How well do first-principles methods describe InCrO3 (Pnma)?

Néel temperature
- calculated, r²SCAN+U: 62 K
- expt.: 93 K (from susceptibility and heat capacity)